C12H16N4NiO4S (space group C2/c) was studied in r²SCAN+rVV10, where its DOS effective mass m_d* of the conduction band equals 4.0 m₀, its N_C (300 K) equals 2e+20 per cm³, its splitting between the lowest CB and the next like-spin CB equals 0.00 eV, its separation between the spin-up and spin-down conduction band minima equals 0.70 eV, its effective mass (holes) equals 9.2 m₀ and its m*_DOS,h equals 5.3 m₀.
NaCa2AsO (space group P4/mmm) was studied in r²SCAN shifted to the HSE06 gap, where its theoretical absorption threshold measured from the band-gap energy equals 0.05 eV, its energy at which direct absorption first reaches 10 per micrometre equals 2.91 eV, its direct absorption coefficient at 589 nm equals 4.6 per μm and its ideal solar conversion efficiency of a 0.5 micron thick PV cell without phonon-assisted absorption equals 27.3 %.
Cu3(OH)2F4 (space group P21/c) was studied in r²SCAN+U, where its number of electrons in occupied 2p states per F atom equals 5.7 and its fluorine 2p band centre (filled states only, valence band top at zero) equals -3.14 eV.
Within DFT (r2SCAN), RhIrZnGe (space group F-43m) is found to have a modulus of rigidity of 57.5 GPa, a Young's modulus E of 159 GPa, a Poisson's coefficient ν of 0.38, a ρ_calc of 13.2 g/cc, a bulk modulus of elasticity of 225 GPa and a universal anisotropy index A^U of 0.18.
Sr2Al7Si (space group P-4m2) was studied in DFT (r2SCAN), where its CIELAB lightness L* equals 82, its CIE a* equals 0.00, its b* equals -3 and its colour coordinate C* (CIELAB) equals 3.
Within DFT (r2SCAN), antiperovskite Mn3RhN (space group Pm-3m) is found to have a modulus of rigidity of 92.7 GPa, a Young's modulus E of 232 GPa, a Poisson's coefficient ν of 0.25, a ρ_calc of 7.73 g/cc, a bulk modulus of elasticity of 158 GPa and a universal anisotropy index A^U of 0.04.
Within DFT (r2SCAN), GaAl(PO4)2 (space group C2) is found to have a modulus of rigidity of 27.4 GPa, a Young's modulus E of 51.6 GPa, a Poisson's coefficient ν of -0.06, a ρ_calc of 2.78 g/cc, a bulk modulus of elasticity of 15.3 GPa and a universal anisotropy index A^U of 1.2. Experiment gives Al0.5Ga0.5PO4 (alloy, C2221) a bulk modulus of 19 GPa (synchrotron X-ray diffraction in a diamond anvil cell).
Cs3RbZn2F9 (space group P-3m1) was studied in DFT (r2SCAN), where its density of states at the Fermi energy equals 0.30 per eV per atom.
Within DFT (r2SCAN), SrCa3Mg8 (space group R3m) is found to have a wavelength of the dip in R(λ) of 440 nm and a reflectance at the local minimum of the reflection spectrum of 52 %.
Within r²SCAN+rVV10, SbSBr (space group Pnma) is found to have an elastic constant C11 of 32.8 GPa, an elastic constant C12 of 13.4 GPa, an elastic constant C13 of 15.6 GPa, an elastic constant C22 of 68.8 GPa, an elastic constant C23 of 16.1 GPa and an elastic constant C33 of 32.4 GPa.
Cs3GeTe3 (space group C2/c) was studied in r²SCAN+rVV10, where its bulk modulus divided by modulus of rigidity equals 1.56, its longitudinal sound velocity equals 2.30 km s⁻¹, its transverse sound velocity equals 1.35 km s⁻¹, its mean sound velocity v_m equals 1.50 km s⁻¹, its Θ_D equals 127 K and its minimum lattice contribution to the thermal conductivity equals 0.22 W/m·K.
Within DFT (r2SCAN), Nb3Se3S (space group P63/m) is found to have an E_form of -1.1 eV/atom.
BaCa2Se3 (space group P-3m1) was studied in r²SCAN+rVV10, where its electron effective mass equals 0.42 m₀.
gold (space group I4/mmm) was studied in DFT (r2SCAN), where its unscreened plasma frequency equals 9.22 eV, its √⟨v_F²⟩ equals 14.8 ×10⁵ m/s, its bulk resistivity × electron mean free path equals 8.54 ×10⁻¹⁶ Ω m², its ω_p,min equals 9.10 eV, its plasma frequency along the direction where it is highest equals 9.46 eV and its ρλ product along the best axis equals 7.97 ×10⁻¹⁶ Ω m². Experiment gives Au (Fm-3m) a plasma energy of 8.89 eV (Drude fit to optical data).
CaMgGa6 (space group Pmm2) was studied in DFT (r2SCAN), where its compression modulus equals 55 GPa.
K4ScPa3Te8 (space group R-3m) was studied in r²SCAN+rVV10, where its protactinium 5f band centre (filled states only, valence band top at zero) equals -0.76 eV, its number of electrons in occupied 5s states per Te atom equals 1.7, its tellurium 5s band centre (filled states only, valence band top at zero) equals -11.59 eV, its number of electrons in occupied 5p states per Te atom equals 4.6 and its tellurium 5p band centre (filled states only, valence band top at zero) equals -3.23 eV.